Simulation summary

PBE+U gives Sb2Cr2O7 (Fd-3m) a largest local magnetic moment (spin contribution) of 3.790 μ_B. MACE-MPA-0 (machine-learned potential) predicts that CoAl2 (P-3m1) has a polycrystalline shear modulus in the Voigt-Reuss-Hill approximation of 47.97 GPa, a Young's modulus E in the Hill approximation of 125.9 GPa, a C11 of 159.6 GPa, a C12 of 84.30 GPa, a C13 of 64.57 GPa and a C33 of 280.9 GPa. DFT-LDA gives SrCN2 (R-3m, no. 166) a ⟨vF⟩ of 3.585 10⁵ m/s. DFT (PBEsol) gives Nd2ZnVO6 (P4/mmm) (remark: doubtful) a D(E) averaged from about 0.2 eV below to about 0.2 eV above EF of 0.921 states/eV per atom. DFT (PBEsol) gives Ga6Se7 (P2_1/m, no. 11) (remark: doubtful: it includes the strain energy of another functional's geometry) a formation enthalpy of -0.4 eV/atom. rigid-ion Morse (force field) predicts that SiO2 (P3121) (at 5 GPa) has an atomic volume of 11 Å³ per atom. In the lab, SiO2 (P3221) at ambient pressure shows a volume of 12.56 Å³/atom (diffraction). HSE06@PBE predicts that YTlBr4 (Cmmm, no. 65) (ε_[001] = +0.75%, uniaxial) has a theoretical band gap Eg of 4.0 eV. PBE+D3 gives LiH2N (Pccn, no. 56) (remark: doubtful: it includes the strain energy of another functional's geometry) an energy difference ΔE with respect to the I-4 phase of 18.82 meV/atom. r2SCAN+rVV10 gives FeCo2PdNi4 (P-4m2, no. 115) a total magnetic moment per atom of 1.2 μB/atom. LDA (VWN) predicts that CdSnSTe (P3m1, no. 156) (fixed CdHgSTe cell) (remark: doubtful) has a D(E) averaged from about 0.2 eV below to about 0.2 eV above EF of 0.118 states/eV per atom. DFT (PBE) predicts that Hg (I4/mmm) has a D(E) averaged from about 0.4 eV below to about 0.4 eV above EF of 0.199 states/eV per atom and an energy difference ΔE with respect to the P6/mmm phase of -1.65 meV/atom. GFN1-xTB (tight binding) predicts that InN (under biaxial strain of -1.2% in the (0001) plane) has a wavenumber of the lowest-lying optical phonon at the Brillouin zone centre (negative if imaginary) of 67.89 1/cm. PET-OMat-S (machine-learned potential) gives L10 MnGa a wavenumber of the lowest-lying optical phonon at the Brillouin zone centre (negative if imaginary) of 185.4 1/cm. PW91 gives L12 Ni3Mn a formation enthalpy of -0.1 eV/atom. DFT (PBE) gives Mg3In3Si2 (Pm, no. 6) (under biaxial strain of -1.2% in the (001) plane) a maximum first-shell In–neighbour separation r_max of 3.581 Å and a strain along the (001) plane normal of 1.120 %. DFT (PBE) gives La3LuO6 (Pm, no. 6) (sheared by +3.6% between the [001] and [010] axes) an average nearest-neighbour interatomic distance of 2.294 Å, a minimum distance from Lu to its nearest neighbors of 2.154 Å and a maximum first-shell Lu–neighbour separation r_max of 2.429 Å. PET-OMat-S+D3(BJ) (machine-learned potential) predicts that Zr2N2S (P-3m1) (+2.4% biaxial strain in the (11-20) plane, other dimensions held) (remark: without LO-TO splitting) has a highest optical phonon frequency at Γ of 558 1/cm. SevenNet-0+D3(BJ) (machine-learned potential) gives Sr2OF2 (Cmmm) a wavenumber of the lowest-lying optical phonon at the Brillouin zone centre (negative if imaginary) of -62.99 1/cm. HSE06 hybrid DFT gives ordered In0.5Ga0.5Sb (P3m1, no. 156) ((10-10) biaxial strain, ε∥ = -3%, ε⊥ = 0) (remark: doubtful: the step to a band edge, which was taken from another method's bands, may not hold here) a theoretical band gap Eg of 0.0 eV. Experimentally, unstrained In0.5Ga0.5Sb (alloy, F-43m) has a band gap of 0.34 eV. DFT (PBE) predicts that altaite (PbTe) (uniaxial ε_[001] = +2%, ε⊥ = 0) has a theoretical band gap Eg of 0.9 eV. In the lab, unstrained PbTe (rock salt, Fm-3m) shows a band gap of 0.32 eV (300 K). mBJ gives CdMnSe2 (Pm, no. 6) (under biaxial strain of +2% in the (100) plane) a largest local magnetic moment (spin contribution) of 4.265 μ_B. DFT (PBEsol) predicts that SnHgSeTe (P4/mmm, no. 123) has a D(E) averaged from about 0.2 eV below to about 0.2 eV above EF of 0.260 states/eV per atom and a ⟨vF⟩ of 7.855 10⁵ m/s. PET-OMat-S (machine-learned potential) gives Ti2Ga3 (P4/m) a formation enthalpy of -0.5 eV/atom. SCAN gives zinc-blende Si0.5Ge0.5 (under biaxial strain of +3.6% in the (110) plane) a strain energy per atom of 32.46 meV/atom and a mean in-plane stress σ∥ (positive = tensile) of 6.447 GPa. DFT (PBE) predicts that TaNb5P6 (Imm2) (-2.4% biaxial strain in the (010) plane) has a theoretical band gap Eg of 0.0 eV. HSE06@PBE predicts that CdMg5Te6 (C2, no. 5) has a theoretical band gap Eg of 1.0 eV. PET-OMat-S (machine-learned potential) predicts that ordered Zr0.5Ti0.5N (P4/mmm, no. 123) has a C44 of 109.5 GPa, a Poisson's ratio from the Hill-averaged bulk and shear moduli of 0.275, a polycrystalline longitudinal sound velocity of 8.308 km s⁻¹, a transverse sound velocity vt of the polycrystalline aggregate of 4.626 km s⁻¹ and a Debye temperature (elastic) of 689.1 K. DFT (PBEsol) gives PtRhNiAl3 (P3m1) a ρ0λ along c of 8.445 10⁻¹⁶ Ω m². PET-OMAD-S (machine-learned potential) gives Ir7Pt (Cmmm, no. 65) (under biaxial strain of +2.4% in the (010) plane) an atomic volume of 15 Å³ per atom. r2SCAN+D3(BJ) gives MoTiSe2Te2 (P3m1) a mass density of 6.491 g/cc, an average nearest-neighbour interatomic distance of 2.612 Å, a lattice constant a of 3.508 Å, a unit-cell parameter c of 13.37 Å and an average nearest-neighbor distance at the 6-coordinate Ti site of 2.651 Å. PBE+D3(BJ) predicts that ordered ReSe1.25Te0.75 (P3m1, no. 156) has a D(E) averaged from about 0.4 eV below to about 0.4 eV above EF of 0.817 states/eV per atom and a spin polarisation in the vicinity of the Fermi level of 4.03 %. DFT (PBEsol) predicts that cinnabar-type CdTe (P3_121, no. 152) has an atomic volume of 30 Å³ per atom. In the lab, CdTe (F-43m) shows a volume of 34.01 Å³/atom (diffraction).